DFT results

Al1 Bi1 La2 O6 (C2/m) | r²SCAN | volume 13.7 Å³ per atom
Ge2 S5 Sb1 Sc1, freestanding sheet, biaxial in-plane strain ε = -2% | PBE | calculated band gap 0.73 eV
face-centered cubic molybdenum | LDA | calculated band gap 0.00 eV; vs measured: Mo (phase not stated): band gap = 0 eV (a metal, no gap)
Hf1 O6 Sn2 Ti1 (Amm2) | LAK (remark: doubtful) | electron effective mass 1.39 electron masses
S1 Te1 Ti1, freestanding sheet, biaxial in-plane strain ε = +3% | PBEsol (remark: doubtful) | density of states within about 0.2 eV of the Fermi level 0.336 states/eV per atom
Ti2W2AlC3 (P3m1), -1% uniaxial strain along [0001] | PET-OMAD-S (machine-learned potential) | volume 11.7 Å³ per atom
Hg1 Mg1 Se2 (P6₃mc) | r²SCAN | formation energy -0.84 eV per atom
Cd2 S1 Se1 (P3m1), (0001) in-plane biaxial strain of +0.75% | SevenNet-l3i5 (machine-learned potential) (remark: without LO-TO splitting) | highest zone-center phonon 240 cm⁻¹
GeS, sheet, -0.8% uniaxial strain in its plane, at right angles to a shortest lattice vector | PBE | electron affinity 3.18 eV
Mg4 Se3 Te1 (R3m) | MACE-MPA-0 (machine-learned potential) | elastic constant C44 13.95 GPa | Poisson's ratio (Hill average) 0.339 | longitudinal speed of sound in a polycrystal 4.542 km/s | transverse speed of sound in a polycrystal 2.241 km/s | elastic Debye temperature 244.4 K
SnSiSe4 (C2), -4.5% biaxial strain in the (010) plane, other dimensions held | PBEsol | calculated smallest direct gap 0.826 eV
zirconium(IV) telluride (P-3m1) | optB88-vdW | volume 31.7 Å³ per atom
O6 Pb2 Sn1 Ti1 (Pmm2) | SevenNet-l3i5 (machine-learned potential) | formation energy -1.84 eV per atom
In1 Li1 Na2 P2 (P-4m2) | MS2 | electron effective mass 0.12 electron masses
Nb1 Si4 W1 (C2/m) | LDA | formation energy -0.49 eV per atom
Fe3 Te3 Tl1 (P6₃/m), uniaxial strain ε = +1.6% along [0001] | PBE | volume 23.7 Å³ per atom; vs measured: unstrained Fe3 Te3 Tl1 (P63/m): volume = 22.84 Å³/atom (diffraction)